Al2CaS4 [I422, #97] / LDA / formation energy -1.52 eV/atom
MnV3Ti2 [R-3m, #166] / HSE06 / formation energy 0.15 eV/atom
V4N [Cmmm, #65] / r2SCAN+rVV10 / formation energy -0.67 eV/atom
CsTl2I3 [P-3m1] / RPA@r2SCAN / formation energy -1.21 eV/atom
As2OSeS [P1, #1] / MS1 / formation energy -0.47 eV/atom
TaMo2S2Se4 [P3m1] / rev-vdW-DF2 (remark: doubtful: it includes the strain energy of another functional's geometry) / formation energy -0.67 eV/atom
Pb2HfTiO6 [Cm] / SCAN+rVV10 / formation energy -2.65 eV/atom
MoTi2Al [Fm-3m] / RPA@PBEsol (remark: doubtful: it includes the strain energy of another functional's geometry) / formation energy -0.31 eV/atom
Na3H2F [I4/mmm, #139] / r2SCAN / formation energy -1.17 eV/atom
InYCu4 [F-43m] / r2SCAN-L / formation energy -0.28 eV/atom
ReLaSi2 [Cmcm, #63] / r2SCAN / formation energy -0.58 eV/atom
BaInSi2Ge [Imm2] / PBEsol / formation energy -0.18 eV/atom
NbLaO4 [C2/m, #12] / HSE06 (remark: doubtful: it includes the strain energy of another functional's geometry) / formation energy -3.15 eV/atom
Zn3BeSeTe3 [R3m, #160] / r2SCAN / formation energy -0.55 eV/atom
InSc2Li [Cmcm, #63] / HSE06 / formation energy -0.30 eV/atom
GaZn3 [R-3m, #166] / PBEsol / formation energy 0.03 eV/atom
Tl2BaS4 [Cccm, #66] / PBEsol / formation energy -0.77 eV/atom
Zn3GaCu2 [P-4m2, #115] / MACE-MPA-0 (machine-learned potential) / formation energy 0.02 eV/atom
HgHBr [P1, #1] / SG4 (remark: doubtful: it includes the strain energy of another functional's geometry) / formation energy -0.25 eV/atom
ordered Fe3Al0.5Ga0.5Si2 [I4/mmm, #139] / HSE06 / formation energy 0.07 eV/atom
MgBa2O2Cl2 [C2/m, #12] / LDA (remark: doubtful: it includes the strain energy of another functional's geometry) / formation energy -2.73 eV/atom
PbIn2BaO6 [R-3, #148] / HSE06 / formation energy -1.63 eV/atom
AgLiNaAs [F-43m, #216] / PET-MAD-S 1.6 (machine-learned potential) / formation energy -0.42 eV/atom
ordered Sn0.6Ge0.4Se2 [P-3m1, #164] / LDA / formation energy -0.28 eV/atom
Heusler SnMnCo2 / HSE06 (remark: doubtful) / formation energy -0.20 eV/atom; vs measured: formation enthalpy = -62.5 kJ/mol (give or take 0.029, at 298 K, by direct synthesis calorimetry)
Sn3MgPb2Se6 [C2/m, #12] / MACE-MPA-0 (machine-learned potential) / formation energy -0.59 eV/atom
RuSrO4F [C2/m, #12] / SevenNet-l3i5 (machine-learned potential) / formation energy -1.71 eV/atom
ordered Rb0.5Li0.5I [Cmcm, #63] / PBEsol+D3 / formation energy -1.64 eV/atom
HfAlC2 [P4/mmm] / HSE06 / formation energy -0.04 eV/atom
ordered In0.25Ga0.25Al0.5Sb0.25As0.75 [Cm, #8] / PBEsol / formation energy -0.25 eV/atom
Al4Sn3InLa2 [Amm2, #38] / MACE-MPA-0 (machine-learned potential) / formation energy -0.22 eV/atom
ZnIrY [Cmcm, #63] / r2SCAN+SOC / formation energy -0.73 eV/atom